Computed values

Calculations on Ba2TiMoO6 [P4/mmm, No. 123] with DFT (r2SCAN) yield a cell volume per atom of 13.1 Å³/atom.
With DFT (r2SCAN), we obtain for Rb2SiTe3 [C2/m, No. 12] a theoretical energy gap of 1.16 eV.
Calculations on calcium bromide iodide (CaIBr) [P3m1, No. 156] with DFT (PBE) yield a cell volume per atom of 42.2 Å³/atom.
With DFT (r2SCAN), we obtain for NiRuO3(OH) [Cc, No. 9] a formation energy from the elements of -1.13 eV/atom.
With DFT (r2SCAN), we obtain for Ru2FeSi [Fm-3m, No. 225] a cell volume per atom of 12.7 Å³/atom.
With DFT (r2SCAN), we obtain for Cs3AgSn4 [Cmcm] (no spin) a cell volume per atom of 44.5 Å³/atom.
With hybrid DFT (HSE06), we obtain for cesium triiodide (CsI3) [R-3m, No. 166] a theoretical direct gap Eg^dir of 2.71 eV. Measurements on CsI3 (Pnma) find a band gap of 1.79 eV (single crystal).
With an independent-particle absorption spectrum (r²SCAN, shifted to HSE06's gap), we obtain for CsRb2Na3P2 [P3m1] (gap: HSE06, wavelength: 589, thickness: 500) a theoretical absorption onset offset E_onset − Eg of 0.17 eV, a refractive index at a wavelength of 589 nm of 2.58 and a birefringence Δn at 589 nm of 0.143.
Calculations on SrAlSbTe4 [Pnma, No. 62] with DFT (r2SCAN) yield a crystal density of 4.69 g cm⁻³, an E_compound − E_competing phases of 48 meV per atom and a cohesive energy of the solid of 3.23 eV/atom.
With DFT (r2SCAN), we obtain for EuMnSbF [P4/nmm, No. 129] a theoretical direct gap Eg^dir of 0.15 eV.
Calculations on AgTaS3 [Cmcm, No. 63] with DFT (PBE) yield a theoretical energy gap of 0.00 eV.
With DFT (r2SCAN), we obtain for Co5B2P [I4/mcm] a cell volume per atom of 9.1 Å³/atom.
Calculations on Na2ZrGeSe4 [C2/c, No. 15] with r²SCAN+rVV10 yield a crystal density of 4.70 g cm⁻³, an E_compound − E_competing phases of 13 meV per atom and a cohesive energy of the solid of 4.10 eV/atom.
Calculations on LaCrSb3 [Pbcm] with r²SCAN+rVV10 yield a cell volume per atom of 25.9 Å³/atom.
With DFT (r2SCAN), we obtain for orthorhombic lanthanum cuprate a maximum atomic magnetic moment μ_max of 0.50 μB, a saturation magnetization of 0.00 T and a min(E_non-FM) − EFM of -99 meV per magnetic atom. In the lab, La2CuO4 (Cmce) shows an ordered moment of 0.5 μB (for Cu, approximate value).
With DFT (PBE), we obtain for NiIr4Cu4Zn [P4/n] (no spin) a theoretical energy gap of 0.00 eV.
Calculations on Ir2B3 [P63/mmc, No. 194] (no spin) with DFT (r2SCAN) yield a shear modulus G of 110 GPa and a modulus of elasticity of 295 GPa.
With r²SCAN+rVV10, we obtain for La2InSe4Cl [Pmc21] a magnetization M of 0.00 μB per atom.
With r²SCAN+U, we obtain for KNi2F6 [Fm-3m, No. 225] a maximum atomic magnetic moment μ_max of 1.48 μB, a saturation magnetization of 0.30 T and an absolute DOS spin polarization at EF of 100 %.
With an optimally tuned hybrid (PBE-based, with a spin-orbit correction), we obtain for LiSrP [P63/mmc, No. 194] an offset of the lowest direct gap above the band gap, calculated with the optimally tuned hybrid of 0.10 eV.
With DFT (PBEsol), we obtain for KTiSe2 [R-3m] a formation energy from the elements of -1.21 eV/atom.
Calculations on chalcopyrite silver aluminium telluride with DD-RSH-CAM with spin-orbit coupling yield a theoretical energy gap of 2.34 eV. Measurements on it find a band gap of 2.27 eV (300 K, room-temperature measurement quoted from Tell et al.).
With DFT (PBE), we obtain for Al3O3N [R-3m, No. 166] a theoretical direct gap Eg^dir of 4.06 eV.
Calculations on YC7I2 [C2/m, No. 12] with r²SCAN+rVV10 yield a crystal density of 4.09 g cm⁻³, a cohesive energy of the solid of 6.56 eV/atom and an electronic density of states at the Fermi level N(EF) of 0.14 per eV per atom.